Computed values

HSE06 hybrid DFT gives the neutral point defect O(i) in Pt5Nb4Ge5 in P1, #1 (28-atom simulation cell) a computed largest gap near EF of 0.798 eV and a computed highest occupied to lowest unoccupied eigenvalue gap of 0.798 eV.
N12-SX predicts that Ba substituting for Sr in SrTa2O6 in Pnma (1 in 4) has a computed largest gap near EF of 4.934 eV and a computed highest occupied to lowest unoccupied eigenvalue gap of 4.934 eV. Experimentally, undoped SrTa2O6 (Pnma) has a band gap of 4.4 eV (powder, diffuse-reflection absorption spectroscopy).
HSE06 hybrid DFT predicts that Ba substituting for Sr in SrCuW2O8 in P-1 (1 in 4) (remark: doubtful) has a computed largest gap near EF of 3.118 eV.
DD-r²SCANH gives a neutral N vacancy (site 1 of 3) in VS2N3Br2 in P-1 (32-atom cell) (remark: doubtful: the cells may be in different spin or electronic states, so their differences needn't come from the stated change) a computed largest gap near EF of 1.996 eV and a computed highest occupied to lowest unoccupied eigenvalue gap of 1.996 eV.